Computed values

With PBEsol, we obtain for β-molybdenum disilicide a V/N of 13.2 Å^3/atom. Experiment gives MoSi2 (I4/mmm) a volume of 13.42 Å³/atom (diffraction).
With rigid-ion Morse (force field), we obtain for SnSi2O6 in C222 a V/N of 16.8 Å^3/atom.
Calculations on Ga2BAs3(100) in Imm2 (3.8 Å slab) with revPBE+D3(BJ) (remark: doubtful: it includes the strain energy of another functional's geometry) yield a surface energy γ of 0.84 J m⁻².
With PBE+D3(BJ), we obtain for lithium iodide(10-10) in P63mc (15.8 Å slab) a computed bandgap energy of 4.31 eV. In the lab, LiI (P63mc) shows an optical gap of 6.12 eV (film, exciton spectrum).
Calculations on ScHf5(10-10) in P-62m (14.3 Å slab) with SevenNet-l3i5 (machine-learned potential) yield a surface energy γ of 1.46 J m⁻².
Calculations on a neutral vacant calcium site in calcium sulfide in R-3m ((111)-oriented, in-plane biaxial strain of +1.2%, supercell size 32 atoms) with PBE (remark: doubtful: the moment doesn't fit the electron count, so bands are partly filled on this k-mesh) yield a computed largest spacing between adjacent energy levels near the Fermi level of 2.483 eV and a computed E_gap (HOMO-LUMO) of 0.000 eV. Experiment gives undoped CaS (Fm-3m) a band gap of 4.41 eV.
Calculations on a neutral Al vacancy in GaAlAsSb in R3m (28-atom cell) with PBE (remark: doubtful) yield a total magnetization of the cell of 0.319 μ_B and a largest single-site spin moment (m_max) of 0.045 μ_B.
Calculations on AuGa(010) in Pnma (3.7 Å slab) with r2SCAN yield a work function φ of 4.72 eV.
Calculations on a (100) film of SrCaTi2O6 (about 8 Å thick, with Se for the outermost O) with PBE yield a mean nearest-neighbour (NN) spacing of 2.096 angstrom, a vertical distance between the top and bottom atoms of 9.153 angstrom and a distance from a substituted site to the nearest host atom in the film of 2.410 angstrom.
With r2SCAN, we obtain for a silicon-for-nitrogen substitution (next to 4 Sc and 2 Y) in Y2Sc3N5 in Immm (1 out of 15) a substitution energy E_sub of 6.88 eV.
With HSE06@PBE, we obtain for 2H-aluminum nitride(10-10) (5.4 Å slab) a computed direct gap Eg,dir of 3.877 eV. Experimentally, bulk AlN (2H, P63mc) has a band gap of 6.2 eV (300 K).
With PBE, we obtain for a (001)-oriented surface of high-temperature clinoenstatite (magnesium metasilicate) in C2/c (5.0 Å slab) a mean nearest-neighbour (NN) spacing of 1.708 angstrom, a film thickness (nucleus to nucleus) of 3.689 angstrom and a minimum nearest-neighbour distance of 1.610 angstrom.
With HSE06, we obtain for CdZnO2(11-20) in P3m1 (6.9 Å slab) a VBM depth below vacuum of 6.80 eV.
With PET-OMat-S (machine-learned potential), we obtain for Ga2AlNP2 in Imm2 a shear modulus (VRH average) of 60.55 GPa, a Hill-averaged Young's modulus of 150.4 GPa, a Hill-averaged Poisson ratio of 0.242, an empirically estimated Vickers hardness of 9.144 GPa, a longitudinal wave speed cL in a polycrystal of 6.738 km/s and a vt (polycrystal) of 3.931 km/s.
With r2SCAN, we obtain for Zn4TeSe2S in P-42m a V/N of 23.3 Å^3/atom.
Calculations on a gallium-for-tin substitution in Ag3Zn3CdSn in Pmm2 (1 out of 4) with PBEsol yield a density of electronic states g(E) within roughly 0.4 eV on either side of the Fermi level of 0.287 states/eV per atom.
Calculations on a nitrogen-for-carbon substitution in silicon carbide in I-4m2 (doped at 1 in 16, biaxially strained by +1% in the (001) plane) with PBE yield a substitution energy E_sub of -0.38 eV.
With PBEsol, we obtain for Sn substituting for Sb (next to 2 Al and 2 In) in In2GaAlSb4 in P-4m2 (6.25% Sn) a lattice parameter along the a axis of 4.453 angstrom, a cell length c of 12.78 angstrom, a mean distance between the dopant and its 4 nearest neighbours of 2.722 angstrom and a relative change in volume per atom of -0.017 %.
Calculations on Al3BAs4(11-20) in R3m (5.8 Å slab) with PBE yield a VBM depth below vacuum of 4.50 eV.
With PBE, we obtain for W substituting for Nb in Ta2NbN3 in P-6 (1 in 6) a density of electronic states g(E) within roughly 0.4 eV on either side of the Fermi level of 0.167 states/eV per atom.
Calculations on As substituting for S in vysotskite (PdS) in P42/m (1 in 16) with PET-OMat-S (machine-learned potential) yield a substitution energy E_sub of 0.88 eV.
With LDA, we obtain for NaLiTaNbO6 in R3 a computed bandgap energy of 3.15 eV.
Calculations on a neutral W vacancy in 2H-WSe2 in P63/mmc (24-atom cell) with B3LYP (remark: doubtful: the moment doesn't fit the electron count, so bands are partly filled on this k-mesh) yield a computed E_gap (HOMO-LUMO) of 0.000 eV, a total magnetization of the cell of 1.5 μ_B and a largest single-site spin moment (m_max) of 0.152 μ_B.
Calculations on AlBNP(010) in Cm (6.1 Å slab) with PBEsol yield a VBM depth below vacuum of 4.99 eV.